DFT results

delafossite AgInO$_2$ by DFT-PBE (remark: without LO-TO splitting) → top optical phonon 570 cm⁻¹ [lab value: highest zone-centre phonon = 614 cm⁻¹ (3-layer polytype, powder, Raman)]
monoclinic TaSi$_5$Ge$_6$ in C2 by PET-OMAD-S (machine-learned potential) (remark: without LO-TO splitting) → top optical phonon 385 cm⁻¹
tetragonal BaNi$_2$AsSb in I4mm by DFT-PBE (remark: without LO-TO splitting) → top optical phonon 245 cm⁻¹
cubic intermetallic FeZn in Pm$\bar{3}$m by PET-OMat-S (machine-learned potential) (remark: without LO-TO splitting) → top optical phonon 251 cm⁻¹
hexagonal tungsten molybdenum sulfide WMo$_3$S$_8$ in P$\bar{6}$m2 by GFN1-xTB (tight binding) (remark: doubtful: it relaxed to a cell whose proportions differ from the given one's by over 8%; without LO-TO splitting) → top optical phonon 443 cm⁻¹
In2Ga3As5 in C2 by SevenNet-l3i5 (machine-learned potential) (remark: without LO-TO splitting) → top optical phonon 220 cm⁻¹ [lab value: In0.4Ga0.6As (alloy, F-43m): highest zone-centre phonon = 260 cm⁻¹ (far-infrared reflectivity)]
CaZrCd4Sb4 in P2/m by PET-OMAD-S (machine-learned potential) (remark: doubtful: it relaxed to a cell whose proportions differ from the given one's by over 8%; without LO-TO splitting) → top optical phonon 176 cm⁻¹
V2N in P-3m1 by DFT (r2SCAN) (remark: without LO-TO splitting) → top optical phonon 611 cm⁻¹
Sr2CaO3 in P-3m1, +2.4% biaxial strain in the (0001) plane, other dimensions held by revPBE+D3 (remark: without LO-TO splitting) → top optical phonon 445 cm⁻¹
AlGa5N6 in P-6m2 by GFN1-xTB (tight binding) (remark: doubtful: it relaxed to a cell whose proportions differ from the given one's by over 8%; without LO-TO splitting) → top optical phonon 574 cm⁻¹
Cd3Zn3S5Se in P3m1 by Stillinger-Weber (force field) (remark: without LO-TO splitting) → top optical phonon 445 cm⁻¹
orthorhombic indium aluminum arsenide In$_2$AlAs$_3$ in Imm2 by revPBE (remark: without LO-TO splitting) → top optical phonon 330 cm⁻¹
rhombohedral CaCN$_2$ in R$\bar{3}$m by DFT-PBEsol (remark: without LO-TO splitting) → top optical phonon 2074 cm⁻¹ [lab value: highest zone-centre phonon = 2031 cm⁻¹ (powder, IR absorption)]
cubic intermetallic Ni$_2$AgAl in Fm$\bar{3}$m, on the lattice of Ni2GaAl by DFT-PBEsol (remark: without LO-TO splitting) → top optical phonon 318 cm⁻¹
monoclinic yttrium scandium indium nitride YScIn$_2$N$_4$ in P2/m by PET-OMat-S (machine-learned potential) (remark: without LO-TO splitting) → top optical phonon 573 cm⁻¹
rhombohedral In$_2$CS in R3m by DFT-PBEsol (remark: without LO-TO splitting) → top optical phonon 528 cm⁻¹
gamma-P$_3$N$_5$, at 2 GPa by DFT-PBEsol (remark: without LO-TO splitting) → top optical phonon 1164 cm⁻¹
Ge$_2$CO$_2$, nanosheet by DFT-PBEsol (remark: without LO-TO splitting) → top optical phonon 822 cm⁻¹
monoclinic lutetium tantalum niobium oxide Lu$_2$TaNbO$_8$ in C2 by MACE-MPA-0 (machine-learned potential) (remark: without LO-TO splitting) → top optical phonon 789 cm⁻¹
rhombohedral CdHgAsI in R3m by PET-MAD-S 1.6 (machine-learned potential) (remark: without LO-TO splitting) → top optical phonon 206 cm⁻¹
rhombohedral Ga$_7$AlN$_2$As$_6$ in R3 by PET-OMAD-S (machine-learned potential) (remark: without LO-TO splitting) → top optical phonon 577 cm⁻¹
TaVN2 in P-6m2 by DFT (r2SCAN) (remark: without LO-TO splitting) → top optical phonon 653 cm⁻¹
cubic Laves phase LaAl$_2$, at 4.5 GPa by DFT-PBEsol (remark: without LO-TO splitting) → top optical phonon 362 cm⁻¹
SnSi9 in I-4m2, +1% uniaxial strain along [001], other dimensions held by GFN1-xTB (tight binding) (remark: without LO-TO splitting) → top optical phonon 448 cm⁻¹